| compound | symmetry | system | method | remark | result | observed |
|---|---|---|---|---|---|---|
| Ge3 Rh6 Si1 Sr1 | P6̄m2 | neutral interstitial C, vs. pure elements, 33 atoms/cell | PET-OMat-S (machine-learned potential) | - | formation energy 2.04 eV | - |
| KBiTe2 | R-3m | (11-20) surface, 9.0 Å film | HSE | - | VBM depth below vacuum 4.96 eV | - |
| thortveitite-type Zn₂V₂O₇ | - | - | PET-OMAD-S (machine-learned potential) | - | atomic volume 12.0 A^3/atom | volume = 12.71 Å³/atom (diffraction) |
| As2 Ba6 Pt1(0 1 0) | C2/m | t_film = 9.2 Å | rMS-RPBEl | - | mean density of states in a window of roughly ±0.2 eV centred on E_F 0.670 states/eV per atom | - |
| Ge2 Ru1 Sc6(101̄0) | P6̄2m | t_film = 12.5 Å | r²SCAN | - | mean density of states in a window of roughly ±0.2 eV centred on E_F 0.836 states/eV per atom | - |
| Cu2 S2 Si1 Te2 Zn1 | Fmm2 | - | HSE | - | atomic volume 22.3 A^3/atom | - |
| Ag3Sn | P63/mmc | (0001) surface, 9.5 Å film | HSE | - | mean density of states in a window of roughly ±0.2 eV centred on E_F 0.219 states/eV per atom | - |
| Cs2NaLiSe2 | P-4m2 | - | DFT-LDA | - | atomic volume 28.9 A^3/atom | - |
| Co1 Ir12 Ni2 | I4/m | - | r²SCAN | - | net magnetic moment μ 0.32 μ_B/atom | - |
| Ru5 Si1 Ti4 | P4/mmm | - | r²SCAN | - | cell length a 3.041 Å; lattice constant c 15.12 Å; density ρ 8.609 g/cm³; mean NN distance 2.618 Å; minimum atomic pair distance r_min 2.566 Å | - |
| Ba2BiSbO6 | R-3 | Zn substituting for Bi, 1 in 4 | GGA-PBEsol | doubtful | net spin magnetic moment per cell 0.380 Bohr magnetons; highest spin moment of any atom 0.022 Bohr magnetons | - |
| Cr6 Ge6 Zr1(101̄1) | P6/mmm | t_film = 3.8 Å | GGA-PBEsol | - | work function Φ 4.62 eV | - |